Q: What does DFT (LDA) give for Ca2AuZn3 (R-3m)?
A: The volume is 18 Å³/atom.

Q: What does DFT (LDA) give for ordered Sn0.2Ge0.8Se0.8Te0.2 (R3m)?
A: The volume is 23 Å³/atom.

Q: What does DFT-PBEsol give for Mo4AuC2As (P-6m2)?
A: The volume is 13 Å³/atom.

Task: estimate the DFT-HSE06 result for YCo4Ga (F-43m) (-3% [001] uniaxial strain).
Answer: volume 15 Å³/atom

Task: estimate the DFT-r2SCAN result for AuInS2 (Pmn21).
Answer: volume 25 Å³/atom

Q: What does DFT-PBEsol give for Sc2CS (R3m) (+1% biaxial strain in the (0001) plane)?
A: The volume is 15 Å³/atom.

Q: What does PET-OMat-S (machine-learned potential) give for GeSi2 (Imma) (+1% [010] uniaxial strain)?
A: The volume is 22 Å³/atom.

Q: What does DFT-r2SCAN give for TiCrNiAl (F-43m) (-1.2% [001] uniaxial strain)?
A: The volume is 14 Å³/atom.

Task: estimate the DFT (LDA) result for Ga5PBi3Sb (Imm2).
Answer: volume 28 Å³/atom

Task: estimate the DFT-HSE06 result for CaCo2SiSb (I4mm).
Answer: volume 17 Å³/atom

Q: What does HSE12s give for Sn2CSi (P-6m2)?
A: The volume is 21 Å³/atom.

Q: What does Stillinger-Weber (force field) give for ordered Hg0.25Cd0.75S0.5Te0.5 (P3m1)?
A: The volume is 29 Å³/atom.

Q: What does rVV10 give for CaMgAsCl (R-3m)?
A: The volume is 25 Å³/atom.

Q: What does DFT-r2SCAN give for CoRhSi4 (P4/mmm)?
A: The volume is 14 Å³/atom.

Q: What does LAK give for pyrite-type tin dioxide?
A: The volume is 11 Å³/atom.
Experimentally, SnO2 (P42/mnm) has a volume of 11.91 Å³/atom (diffraction).

Q: What does PET-OMAD-S (machine-learned potential) give for YCuS2 (P-421m)?
A: The volume is 20 Å³/atom.
When YCuS2 (Pnma) is measured, the volume is 21.06 Å³/atom (diffraction).